Compound; Symmetry; System; Method; Remark; Result; measured
CaMgPt2Al (100); I-4m2; 12.3 Å film; rev-vdW-DF2; doubtful: it includes the strain energy of another functional's geometry; surface energy γ 1.24 J/m2; -
CoPtNi2Al2 (110); P4mm; 8.0 Å film; HSE06; doubtful: it includes the strain energy of another functional's geometry; surface energy γ 1.66 J/m2; -
WAl5; P6322; chromium substituting for tungsten, 1 in 6; PBEsol; -; ΔE_sub 0.44 eV; -
Y4HfN5; I4/m; -; r2SCAN; -; heat of formation -1.98 eV/atom; -
SrTe3; P-421m; -; HISS; -; "calculated minimum direct energy gap 1.446 eV; reciprocal of the direction-averaged inverse hole effective mass 0.896 m₀"; -
Ti2N2O; Cmc21; -; TM; -; electron band mass 0.92 m₀; -
Nb2In; I4/mmm; tantalum substituting for niobium, 1 in 18; PBEsol; -; density of states N(E) averaged over approximately E_F ± 0.4 eV 0.884 states/eV per atom; -
L12 TiAl3; Pm-3m; magnesium substituting for titanium, 1 in 8; HSE06; -; ΔE_sub 1.84 eV; -
Pt2Ni3B2; C2/m; -; r2SCAN+rVV10; -; heat of formation -0.24 eV/atom; -
Au5CuSn6 (10-10); P-31m; 12.9 Å film; HSE06; -; calculated electronic band gap 0.00 eV; -
Sr2BiF2 (101); I4/mmm; 3.9 Å film; PBEsol; -; density of states N(E) averaged over approximately E_F ± 0.2 eV 0.395 states/eV per atom; -
Al4N2PAs (11-20); P3m1; 7.0 Å film; HSE06; doubtful: it includes the strain energy of another functional's geometry; surface energy γ 0.29 J/m2; -
LaYBC2; I4mm; -; r2SCAN; -; "a-axis length 3.798 angstrom; unit-cell parameter c 11.05 angstrom; calculated density 5.473 g/cm³; mean nearest-neighbour distance 1.861 angstrom; shortest interatomic contact 1.474 angstrom"; -
Chevrel phase CaMo6S8; -; tellurium substituting for sulfur (next to 1 Ca and 3 Mo), 1 in 16; PBEsol; -; ΔE_sub 1.72 eV; -
CoNi3Ge4; Pm; -; r2SCAN; -; density of states N(E) averaged over approximately E_F ± 0.4 eV 0.329 states/eV per atom; -
Pt5Zn2Al; Pbam; Ag substituting for Pt (next to 1 Al, 7 Pt and 4 Zn), 1 in 20; HSE06; -; density of states N(E) averaged over approximately E_F ± 0.4 eV 0.228 states/eV per atom; -
BaAu2BiSb; P4/nmm; -; r2SCAN; -; "a-axis length 4.989 angstrom; unit-cell parameter c 11.22 angstrom; calculated density 10.25 g/cm³; mean nearest-neighbour distance 2.946 angstrom; shortest interatomic contact 2.676 angstrom"; -
RuCu2Al3 (101); P4/mmm; 14.2 Å film; LDA; doubtful: it includes the strain energy of another functional's geometry; surface energy γ 2.15 J/m2; -
MoNiCu; P-6m2; neutral Mo-on-Ni antisite, 36-atom cell, from the pure elements; r2SCAN; doubtful; formation energy E_f 1.81 eV; -
SrAgCrTe3; P21/m; -; PBEsol; -; V/N 26.0 Å^3/atom; -
BiSb3Se4Te2; Cm; -; r2SCAN+D3(BJ)-ATM; -; electron band mass 0.13 m₀; -
In5AlSb6; P3m1; As substituting for Sb (site 4 of 6), 1 in 18; MACE-MPA-0 (machine-learned potential); -; ΔE_sub -0.05 eV; -
LaScHfPt2; I-4m2; -; HSE06; -; "density of states N(E) averaged over approximately E_F ± 0.4 eV 0.711 states/eV per atom; Voigt–Reuss–Hill shear modulus 27.66 GPa; aggregate Young's modulus Y (VRH) 76.73 GPa; C11 179.3 GPa; C12 71.70 GPa; C13 90.76 GPa"; -
In2GaAs3; P21; neutral gallium-on-indium antisite (site 2 of 2), 24-atom cell, from the pure elements; LDA; doubtful: it includes the strain energy of another functional's geometry; formation energy E_f -0.06 eV; -
TaMoSe4; Cm; sheet, 1 layer; r2SCAN+SOC; -; calculated minimum direct energy gap 0.211 eV; -
In5P2AsSb2; F222; zinc substituting for indium (next to 4 Sb), 1 in 15; HSE06; -; "calculated widest gap in the density of states around E_F 0.253 eV; calculated highest occupied to lowest unoccupied eigenvalue gap 0.000 eV"; -
Y8SiBi3Te4; R-3m; neutral Y-on-Te antisite (site 1 of 2), 32-atom cell, from the pure elements; PBEsol; -; formation energy E_f 4.65 eV; -
Sr4Ag; I4/m; (101) surface, 11.2 Å film; PBEsol; -; workfunction 2.48 eV; -
epsilon-Fe5Al8; -; palladium substituting for iron (12-fold site), 1 in 10; r2SCAN; -; "a-axis length 8.826 angstrom; ⟨d_NN⟩ (dopant site, 12-fold coordination) 2.676 angstrom; relative change in volume per atom 1.732 %"; -
BaSe3; Cmcm; sulfur substituting for selenium (4-fold site), 4.17% S; HISS; -; "calculated widest gap in the density of states around E_F 1.550 eV; calculated highest occupied to lowest unoccupied eigenvalue gap 1.550 eV"; undoped BaSe3 (P-421m): band gap = 1.6 eV (powder, optical absorption edge)
In5SnSb3Te; P1; neutral antimony-on-indium antisite (site 4 of 5), 30-atom cell, from the pure elements; PBEsol; -; formation energy E_f 1.01 eV; -
pyrite-type IrO2; -; phosphorus substituting for oxygen, 1 in 16; PBEsol; -; density of states N(E) averaged over approximately E_F ± 0.4 eV 0.579 states/eV per atom; -